DFT results

formula, space group, theory, volume [Å3/atom], lab value
C10H10CoI, Cmcm, r2SCAN+rVV10, 10.7, "volume 11.25 Å³/atom (150 K, diffraction)"
YAg4, I4/m, r2SCAN meta-GGA, 19.3, -
HfTa3Mn4, P4/mmm, r2SCAN meta-GGA, 14.4, -
CaGeIrO5, C2/c, r2SCAN meta-GGA, 12.1, -
Sr6In2NF, Fm-3m, r2SCAN+rVV10, 29.1, -
EuYbInS4, Pnma, r2SCAN+rVV10, 26.4, -
Hf3TiPd12, P4/mmm, r2SCAN meta-GGA, 15.5, -
gallium diiodide, R3c, r2SCAN+rVV10, 38.5, volume 39.97 Å³/atom (diffraction)
PdSnTe3, C2/m, r2SCAN+rVV10, 32.6, -
YAu2Zn2, I4/mmm, r2SCAN meta-GGA, 19.2, -
platinum digermanide, P-1, r2SCAN meta-GGA, 17.9, PtGe2 (Pnnm): volume 17.39 Å³/atom (diffraction)
CeHg2In3Cl6, C2/m, r2SCAN+U, 33.1, -
Ti3Rh4Cu, P4/mmm, r2SCAN meta-GGA, 14.1, -
PdAgZn2, Fm-3m, r2SCAN meta-GGA, 14.7, -
cadmium silicon arsenide, P-4m2, r2SCAN meta-GGA, 24.0, -
Ti4GaC2S, P-6m2, r2SCAN meta-GGA, 13.1, -
NiHfBr6, P-31c, r2SCAN+U+rVV10, 28.4, -
Tl2CuCoF6, I4/mmm, r2SCAN+U, 14.1, -
TlBiCoCl6, P312, r2SCAN+U+rVV10, 29.6, -
TlCeCu2Cl8, Cmmm, r2SCAN+U, 29.1, -
C16H26N2S2, P-1, r2SCAN+rVV10, 8.8, "volume 9.67 Å³/atom (293 K, diffraction)"
PrNi2Ge2, I4/mmm, r2SCAN meta-GGA, 16.9, volume 16.77 Å³/atom (diffraction)
CrHfTe4, P2/m, r2SCAN+rVV10, 28.5, -
LaZnAl, Imma, r2SCAN meta-GGA, 21.6, -